Compound; Space group; Case; Theory; Remark; Calculated energy band gap [eV]; observed
Ta4W; R-3m; -3% uniaxial strain along [11-20]; AM05; -; 0.0; -
tetragonal Cu4Si; I4/m, no. 87; uniaxial strain ε = +2.25% along [001]; HISS; -; 0.0; -
tetragonal MoPt4; I4/m, no. 87; under biaxial strain of +1% in the (001) plane, other dimensions fixed; DFT-PBEsol; -; 0.0; -
monoclinic BaSn2O3; C2/c, no. 15; -; DFT-PBEsol; -; 1.1; -
La2Cu; I4/mcm; -; HSEsol; -; 0.0; -
LiAgPb2Br6; R3; -; TASK; -; 4.2; -
cubic VCr; Pm-3m, no. 221; -; vdW-DF3-opt2; -; 0.0; -
Ca2ZnSn; P4/mmm; -; DFT-PBEsol; -; 0.0; -
HfSe2; R-3m; +1.5% biaxial strain in the (0001) plane; HSE06+D3; doubtful: two programs disagree under rev-vdW-DF2; 1.3; unstrained HfSe2 (1T octahedral layered, P-3m1): band gap = 1.13 eV
tetragonal MgHf2Sn; P4/mmm, no. 123; -; OFR2; -; 0.0; -
tetragonal HfNi2Cu; P4/mmm, no. 123; -; DFT-HSE06; -; 0.0; -
tetragonal BaCa5Ga2O2; I4/mmm, no. 139; -; DFT-r2SCAN; -; 0.0; -
tetragonal CoNiZnGe; I-4m2, no. 119; -; DFT-HSE06; -; 0.0; -
RbTaF3; Pm-3m; -2.25% biaxial strain in the (001) plane; DFT-HSE06; -; 0.0; -
tetragonal W2MoB2; P4/mbm, no. 127; -; DFT-HSE06; -; 0.0; -
TaVSn; Imma; on the lattice of TaVGa; DFT-HSE06; -; 0.0; -
monoclinic Ag4SiGeSe6; Cm, no. 8; -; BLYP; -; 0.0; -
tetragonal LaCo2B2; I4/mmm, no. 139; -; DFT-HSE06; -; 0.0; band gap = 0 eV (metallic, no gap)
ScAgZn2; Fm-3m; -; DFT-HSE06; -; 0.0; -
tetragonal Mg3Hf2Ru; P4/mmm, no. 123; -; HSE12+SOC; -; 0.0; -
trigonal CaMg5As4; P-3m1, no. 164; -1.5% isotropic strain within the (10-10) plane; DFT-r2SCAN; -; 1.4; -
tetragonal dimanganese boride (Mn2B); I4/mcm, no. 140; pressurized to 8 GPa; HSE12s; -; 0.0; Mn2B (phase not stated) at ambient pressure: band gap = 0 eV (a metal, no gap)
orthorhombic Sc3AlO; Pmmm, no. 47; -; MS2; -; 0.0; -
cubic Cs2KAlF6; Fm-3m, no. 225; at the lattice parameters of Cs2KSbF6; PBE0; -; 8.3; -